DFT results

NbVO5 (P4/nmm, no. 129)
functional: r²SCAN
theoretical density: 3.96 g/cm3
decomposition energy ΔE_d (compound minus competing phases): 8 meV per atom
E_coh: 6.33 eV atom⁻¹

Ag16Sn7WTe8S16 (Fmm2, no. 42)
functional: r²SCAN+rVV10
theoretical density: 5.58 g/cm3
decomposition energy ΔE_d (compound minus competing phases): 113 meV per atom
E_coh: 3.39 eV atom⁻¹

Ca24Ti3GeO32 (Pm-3m), (100) surface
functional: r²SCAN
E_surf: 0.71 J/m^2

MgGeP2 (I-42d, no. 122)
functional: r²SCAN
splitting between the spin-up and spin-down conduction band minima: 0.00 eV
energy of the next band above the CBM at the same k-point, relative to the CBM: 0.29 eV
minimum splitting between the top two valence bands near the VBM: 0.15 eV
smallest principal effective mass of holes: 0.34 m₀
maximum eigenvalue of the hole effective-mass tensor: 0.61 m₀
energy separation between the VBM and the opposite-spin valence band edge: 0.00 eV

Sb16Se21S3 (P-1, no. 2), F_i
functional: r²SCAN+rVV10, against HSE06's band edges
donor ionization energy ΔE_D from the conduction band edge: 1.19 eV
acceptor ionisation energy (E_A − E_V): 0.28 eV
deepest defect level measured from the nearest band edge: 0.28 eV

Mg2In2Te5 (C2, no. 5)
functional: HSE
calculated smallest direct gap: 2.03 eV
calculated band gap with SOC: 1.76 eV

BaSn3S4 (Cm)
functional: an optimally tuned hybrid (PBE-based)
tuned fraction of short-range exact exchange: 22.7 %
spread of the Wannier function used for tuning: 2.83 Å²

Ni2Bi3 (R-3c)
functional: r²SCAN
cell volume per atom: 22.2 Å³ per atom

NaBa4B10O18ClF2 (10-2) surface (P21/c, no. 14)
functional: r²SCAN
valence band maximum below the vacuum level: 5.65 eV

K4ZnAs2 (R-3m)
functional: r²SCAN+rVV10
theoretical density: 2.47 g/cm3
decomposition energy ΔE_d (compound minus competing phases): -50 meV per atom
E_coh: 2.21 eV atom⁻¹

PuGe3 (Pm-3m, no. 221)
functional: r²SCAN
K_0: 81 GPa

Sc3MoN4 (P2/c)
functional: r²SCAN+rVV10
cell volume per atom: 10.8 Å³ per atom

RbC4O3N2H4Cl (P21/c)
functional: HSE
calculated smallest direct gap: 4.87 eV

Gd3Ir2In4 (P-6, no. 174)
functional: r²SCAN
cell volume per atom: 22.9 Å³ per atom

Ga3W(NO2)4(NO3)16 (P1)
functional: r²SCAN+rVV10
calculated E_gap: 0.32 eV

Ag16In7B8AsS32 (I-4, no. 82)
functional: HSE
calculated band gap with SOC: 1.73 eV
theoretical density: 4.75 g/cm3
decomposition energy ΔE_d (compound minus competing phases): 51 meV per atom

CaAl2O4-II
functional: the study of doping limits (r²SCAN, against HSE06's band edges)
p-type Fermi-level pinning energy above the valence-band maximum: 1.58 eV
n-type pinning energy below the CBM: 0.08 eV

TlLaTe2 (R-3m, no. 166)
functional: r²SCAN+rVV10
cell volume per atom: 37.5 Å³ per atom

YGe64 (P-43m, no. 215), Al_i
functional: r²SCAN
remark: with one Ge atom pushed out of its site
single-Al insertion potential: -0.51 V
V(host + one Al atom) − V(host): 18.6 Å3

Hf2Zr8MnSb5 (101) surface (I422, no. 97)
functional: r²SCAN
E_surf: 1.52 J/m^2

Cd4SeS3 (Pmn21, no. 31)
functional: r²SCAN+rVV10
maximum eigenvalue of the hole effective-mass tensor: 1.49 m₀
splitting between the top two valence bands at the VBM: 0.01 eV
minimum splitting between the top two valence bands near the VBM: 0.00 eV
energy separation between the VBM and the opposite-spin valence band edge: 0.00 eV

Cu2CdSiTe3S (Cm), (010) surface
functional: r²SCAN
remark: on (010), next to Cd, Cu and Te
r2SCAN dissociative adsorption energy of H2 (adjacent fragments): 0.41 eV

Sc5SiTe5 (C2/m, no. 12)
functional: r²SCAN
equilibrium crystal shape (ECS) elongation: 1.15
flatness of the equilibrium crystal shape: 1.152
percentage of total facet area from the dominant form in the equilibrium morphology: 39 %
mean surface energy of the equilibrium morphology: 0.46 J/m^2
energy of formation of a 5 nm nanocrystal: -1.191 eV atom⁻¹
Wadell sphericity of the Wulff polyhedron: 0.82

Ba7BiW8O32 (P1, no. 1)
functional: B3LYP
theoretical density: 6.23 g/cm3
decomposition energy ΔE_d (compound minus competing phases): 30 meV per atom

MgVSi2O6 (C2/c, no. 15)
functional: r²SCAN+U
E_f: -2.94 eV atom⁻¹

YBi7In8O24 (P1, no. 1)
functional: r²SCANh
E_f: -1.67 eV atom⁻¹

Li4P2O7 (P-1, no. 2)
functional: r²SCAN
K_0: 58 GPa

B2 ScPd
functional: r²SCAN
E_f: -0.91 eV atom⁻¹
lab value: formation enthalpy = -0.925 eV per atom (give or take 0.023, by direct synthesis calorimetry)

Sn3GeO5 (P21), interstitial Cl
functional: r²SCAN, against HSE06's band edges
donor ionization energy ΔE_D from the conduction band edge: 1.32 eV
deepest defect level measured from the nearest band edge: 1.00 eV
acceptor ionisation energy (E_A − E_V): 1.00 eV

MgZrN2 (I41/amd, no. 141)
functional: r²SCAN
remark: no self-trapped carrier was found
self-trapping energy E_ST of a hole: 0.00 eV

V5SiC2 (310) surface (I4/mcm, no. 140)
functional: r²SCAN
vacuum work function: 4.41 eV

LiSn2VO6 (P21/c, no. 14)
functional: r²SCAN+U
E_f: -2.02 eV atom⁻¹